ZrPtS4 (space group P2/m), -4.5% uniaxial strain parallel to [010] by PET-OMat-S+D3(BJ) (machine-learned potential) → energy relative to the unstrained cell 18.57 meV/atom, uniaxial stress, positive in tension -6.726 GPa
RuCoIr (space group I4mm) by PET-OMat-S (machine-learned potential) (remark: without LO-TO splitting) → top optical phonon 251 cm⁻¹
SiGe (space group R-3m) by DFT-PBE → energy of formation 0.0 eV per atom
InGa2P3 (space group Imm2) by DFT-PBE → bulk modulus 70 GPa
Se3Cl2 (space group P21/c) by SevenNet-l3i5+D3(BJ) (machine-learned potential) → lowest optical phonon at the zone centre (negative if imaginary) 24.50 cm⁻¹
Sr2FeTaO6 (space group P4/mmm), -0.8% uniaxial strain along [100] by DFT (r2SCAN) → net moment 0.5 μB per atom
TiVSi4 (space group F222) by DFT-PBE → lattice constant a 4.692 Å, lattice constant b 8.126 Å, lattice constant c 8.461 Å, density 4.348 g/cm³, mean distance to the nearest neighbour 2.502 Å, shortest distance from Ti to its first shell of neighbours 2.521 Å
AlB2-type YB2 (space group P6/mmm), +0.75% uniaxial strain along [1-100] by rSCAN → volume 12 Å³ per atom [measured: unstrained YB2 (P6/mmm): volume 12.12 Å³/atom (diffraction)]